Computed values

Sn2SSe [R-3m, no. 166] by TPSS -> cell volume per atom 26.0 Å3/atom
KHAs2O6 [P21/c, no. 14], biaxially strained by +3.6% in the (100) plane by PET-OMat-S (machine-learned potential) -> cell volume per atom 14.7 Å3/atom [experiment: unstrained KHAs2O6 (P21/c): volume = 13.29 Å³/atom (293 K, diffraction)]
InGaO3 [R3c, no. 161] by revPBE -> cell volume per atom 11.9 Å3/atom [experiment: InGaO3 (P63/mmc): volume = 11.42 Å³/atom (diffraction)]
spinel MgAl2S4 by GGA-PBEsol -> cell volume per atom 18.7 Å3/atom [experiment: MgAl2S4 (Pnma): volume = 19.10 Å³/atom (diffraction)]
hexagonal ZnSe by GGA-PBEsol -> cell volume per atom 22.3 Å3/atom [experiment: volume = 22.39 Å³/atom (diffraction)]
NbMo2CrN4 [P2/m], +2.25% uniaxial strain along [100] by GGA-PBEsol -> cell volume per atom 9.7 Å3/atom
GeSiO4 [C2221, no. 20] by GGA-PBE -> cell volume per atom 15.2 Å3/atom
Co3PdGeSi3 [Pm, no. 6] by MACE-MPA-0 (machine-learned potential) -> cell volume per atom 12.8 Å3/atom
TiPdSi2 [P21/m, no. 11], biaxially strained by -1.2% in the (100) plane by GGA-PBEsol -> cell volume per atom 14.5 Å3/atom
MoReC2Se2 [P2/m, no. 10] by LDA -> cell volume per atom 14.9 Å3/atom
NbMoN2 [Pmm2, no. 25], biaxially strained by -3.6% in the (001) plane by PET-OMat-S (machine-learned potential) -> cell volume per atom 10.1 Å3/atom
In2Al3As5 [C2], -1% biaxial strain in the (001) plane by SevenNet-l3i5+D3(BJ) (machine-learned potential) -> cell volume per atom 24.8 Å3/atom